Calculated properties

When tetragonal NbHf<sub>2</sub>Sb (space group P4/mmm, no. 123) is calculated with PET-OMat-S (machine-learned potential), the G<sub>H</sub> is 60.55 GPa, the E<sub>Hill</sub> is 156.3 GPa, the single-crystal elastic constant C11 is 194.3 GPa, the single-crystal elastic constant C12 is 118.5 GPa, the single-crystal elastic constant C13 is 63.63 GPa and the single-crystal elastic constant C33 is 241.6 GPa.
Experimentally, SnO2 (P42/mnm) has a shear modulus of 101.8 GPa (single crystal, average of measured elastic constants) and a Young's modulus of 262 GPa (single crystal, Voigt-Reuss-Hill average of ultrasonic elastic constants). When tetragonal SnO<sub>2</sub> (space group I-42d, no. 122) is calculated with MACE-MPA-0 (machine-learned potential), the G<sub>H</sub> is 9.32 GPa, the E<sub>Hill</sub> is 24.53 GPa, the single-crystal elastic constant C11 is 43.90 GPa, the single-crystal elastic constant C12 is 5.40 GPa, the single-crystal elastic constant C13 is 18.63 GPa and the single-crystal elastic constant C33 is 26.89 GPa.
When MgMn2SSe2 (space group Imm2) is calculated with MACE-MPA-0 (machine-learned potential) (remark: not the ground state), the G<sub>H</sub> is 13.26 GPa, the E<sub>Hill</sub> is 36.25 GPa, the Poisson's ratio (Hill) is 0.367, the v<sub>L</sub> (polycrystal) is 4.221 km s⁻¹, the transverse acoustic velocity v<sub>T</sub> in polycrystalline form is 1.935 km s⁻¹ and the elastic Debye temperature θ<sub>D</sub> is 221.0 K.
We ran PET-MAD-S 1.6 (machine-learned potential) on SrYLuF8 (space group C2/m) and found that its G<sub>H</sub> is 34.46 GPa, its E<sub>Hill</sub> is 91.74 GPa, its maximum phonon frequency at Γ (simulation cell) is 494.5 1/cm, its Poisson's ratio (Hill) is 0.331, its v<sub>L</sub> (polycrystal) is 4.815 km s⁻¹ and its transverse acoustic velocity v<sub>T</sub> in polycrystalline form is 2.418 km s⁻¹.